First-principles data

crystal & symmetry & case & functional & remark & result & measured \\
\hline
CsCl-type RuGa & - & +1% biaxial strain in the (110) plane & DFT (PBEsol) & - & density of states N(E) averaged over approximately EF ± 0.2 eV 0.907 states/eV per atom; mean Fermi velocity ⟨vF⟩ 4.744 10⁵ m/s; orientationally averaged unscreened plasma frequency 7.505 eV; direction-averaged ρλ 5.682 10⁻¹⁶ Ω m²; energy relative to the unstrained structure 3.268 meV atom⁻¹; average of the two in-plane principal stresses (tension taken as positive) 3.797 GPa & - \\
KSnP & P63/mmc, hexagonal & on the lattice of KZnP & PBEsol+D3 & - & density of states N(E) averaged over approximately EF ± 0.2 eV 0.565 states/eV per atom & - \\
B2 CoGa & Pm-3m, cubic & - & DFT (LDA) & - & density of states N(E) averaged over approximately EF ± 0.2 eV 0.567 states/eV per atom; mean Fermi velocity ⟨vF⟩ 2.718 10⁵ m/s & - \\
Ti & P6/mmm & at 6 GPa & LAK & doubtful: the average over energy may be far from the value at the Fermi level itself, and can even change the other way & density of states N(E) averaged over approximately EF ± 0.2 eV 0.659 states/eV per atom & - \\
TaWMoRu & F-43m, cubic & - & DFT (PBE) & - & density of states N(E) averaged over approximately EF ± 0.2 eV 0.757 states/eV per atom; mean Fermi velocity ⟨vF⟩ 4.012 10⁵ m/s & - \\
CaGaC & P4/nmm & - & DFT (LDA) & - & density of states N(E) averaged over approximately EF ± 0.2 eV 0.783 states/eV per atom & - \\
Li3Au & Fm-3m, cubic & -1.5% uniaxial strain along [001] & DFT (r2SCAN) & - & density of states N(E) averaged over approximately EF ± 0.2 eV 0.301 states/eV per atom; mean Fermi velocity ⟨vF⟩ 7.861 10⁵ m/s; orientationally averaged unscreened plasma frequency 6.092 eV; intraband plasma energy for polarisation parallel to the basal plane 6.118 eV; Drude plasma energy ħω_p along the c axis 6.038 eV; energy relative to the unstrained structure 0.133 meV atom⁻¹ & - \\
TaRuAl2 & I-4m2, tetragonal & - & DFT (r2SCAN) & - & density of states N(E) averaged over approximately EF ± 0.2 eV 0.413 states/eV per atom; mean Fermi velocity ⟨vF⟩ 4.776 10⁵ m/s; orientationally averaged unscreened plasma frequency 4.336 eV; intraband plasma energy for polarisation parallel to the basal plane 3.055 eV; Drude plasma energy ħω_p along the c axis 6.144 eV; direction-averaged ρλ 13.98 10⁻¹⁶ Ω m² & - \\
beta1-NiZn & P4/mmm & - & DFT (PBE) & - & density of states N(E) averaged over approximately EF ± 0.2 eV 0.313 states/eV per atom; mean Fermi velocity ⟨vF⟩ 7.000 10⁵ m/s; Voigt–Reuss–Hill shear modulus 62.97 GPa; Hill-averaged Young's modulus 165.7 GPa; C11 229.6 GPa; C12 86.26 GPa & - \\
RuCuNb2 & P4/mmm, tetragonal & - & r2SCAN+SOC & - & density of states N(E) averaged over approximately EF ± 0.2 eV 0.744 states/eV per atom; mean Fermi velocity ⟨vF⟩ 3.204 10⁵ m/s & - \\
gold (Au) & - & +3% biaxial strain in the (110) plane, other dimensions held & BLYP & - & density of states N(E) averaged over approximately EF ± 0.2 eV 0.301 states/eV per atom; mean Fermi velocity ⟨vF⟩ 13.56 10⁵ m/s; orientationally averaged unscreened plasma frequency 8.379 eV; direction-averaged ρλ 9.520 10⁻¹⁶ Ω m²; average of the two in-plane principal stresses (tension taken as positive) 5.687 GPa & unstrained Au (Fm-3m): plasma energy 8.6 eV (Drude model) \\
LaAl2Sb2 & P-3m1 & - & DFT (r2SCAN) & - & density of states N(E) averaged over approximately EF ± 0.2 eV 0.593 states/eV per atom; orientationally averaged unscreened plasma frequency 4.764 eV; intraband plasma energy for polarisation parallel to the basal plane 5.225 eV; Drude plasma energy ħω_p along the c axis 3.675 eV; direction-averaged ρλ 14.31 10⁻¹⁶ Ω m²; in-plane ρλ product 11.95 10⁻¹⁶ Ω m² & - \\
CaZn2Sb2 & P-3m1, trigonal & - & AM05 & - & density of states N(E) averaged over approximately EF ± 0.2 eV 0.040 states/eV per atom & - \\
gamma-VH2 & Fm-3m & - & DFT (LDA) & - & density of states N(E) averaged over approximately EF ± 0.2 eV 0.442 states/eV per atom; mean Fermi velocity ⟨vF⟩ 3.570 10⁵ m/s; Voigt–Reuss–Hill shear modulus 101.0 GPa; Hill-averaged Young's modulus 259.4 GPa; C11 326.6 GPa; C12 138.2 GPa & - \\
niobium monophosphide (NbP) & P-6m2, hexagonal & - & DFT (PBEsol) & - & density of states N(E) averaged over approximately EF ± 0.2 eV 0.254 states/eV per atom; mean Fermi velocity ⟨vF⟩ 3.148 10⁵ m/s; orientationally averaged unscreened plasma frequency 2.263 eV; intraband plasma energy for polarisation parallel to the basal plane 1.993 eV; Drude plasma energy ħω_p along the c axis 2.725 eV; direction-averaged ρλ 39.30 10⁻¹⁶ Ω m² & - \\
A15 V3Ge & Pm-3n & - & DFT (LDA) & - & density of states N(E) averaged over approximately EF ± 0.2 eV 1.516 states/eV per atom & - \\
BaSn & Cmcm, orthorhombic & - & DFT (PBEsol) & - & density of states N(E) averaged over approximately EF ± 0.2 eV 0.393 states/eV per atom; mean Fermi velocity ⟨vF⟩ 3.378 10⁵ m/s; orientationally averaged unscreened plasma frequency 1.838 eV; direction-averaged ρλ 61.18 10⁻¹⁶ Ω m² & - \\
Cu3Au-type ZrIr3 & - & - & DFT (LDA) & - & density of states N(E) averaged over approximately EF ± 0.2 eV 0.667 states/eV per atom; mean Fermi velocity ⟨vF⟩ 5.395 10⁵ m/s & - \\
full-Heusler LuPd2Sn & - & - & DFT (r2SCAN) & - & density of states N(E) averaged over approximately EF ± 0.2 eV 0.415 states/eV per atom; mean Fermi velocity ⟨vF⟩ 6.183 10⁵ m/s & - \\
HfNbCN & I41md, tetragonal & on the lattice of TiNbCN & DFT (PBEsol) & - & density of states N(E) averaged over approximately EF ± 0.2 eV 0.278 states/eV per atom & - \\
aluminium (Al) & - & +0.75% biaxial strain in the (001) plane & DFT (PBE) & - & density of states N(E) averaged over approximately EF ± 0.2 eV 0.386 states/eV per atom; mean Fermi velocity ⟨vF⟩ 14.93 10⁵ m/s; orientationally averaged unscreened plasma frequency 12.49 eV; intraband plasma energy for polarisation parallel to the basal plane 12.55 eV; Drude plasma energy ħω_p along the c axis 12.37 eV; direction-averaged ρλ 4.966 10⁻¹⁶ Ω m² & unstrained Al (Fm-3m): plasma energy 14.76 eV (Drude fit to measurements, epsilon infinity taken as 1), plasma energy 15 eV, product of resistivity and mean free path 7.6 10⁻¹⁶ Ω m² (single crystal, by Fuchs' model, residual resistivity against thickness) \\
B2 YZn & - & -3% uniaxial strain along [001] & DFT (PBEsol) & - & density of states N(E) averaged over approximately EF ± 0.2 eV 1.134 states/eV per atom; mean Fermi velocity ⟨vF⟩ 2.868 10⁵ m/s; orientationally averaged unscreened plasma frequency 3.933 eV; intraband plasma energy for polarisation parallel to the basal plane 4.124 eV; Drude plasma energy ħω_p along the c axis 3.520 eV; direction-averaged ρλ 11.60 10⁻¹⁶ Ω m² & - \\
niobium hemicarbide (Nb2C) & P-3m1, trigonal & at 3 GPa & DFT (LDA) & - & density of states N(E) averaged over approximately EF ± 0.2 eV 0.512 states/eV per atom; mean Fermi velocity ⟨vF⟩ 3.131 10⁵ m/s & - \\
NiAs-type SnCu & P63/mmc & +1% uniaxial strain along [0001] & DFT (PBE) & - & density of states N(E) averaged over approximately EF ± 0.2 eV 0.331 states/eV per atom; mean Fermi velocity ⟨vF⟩ 11.49 10⁵ m/s & - \\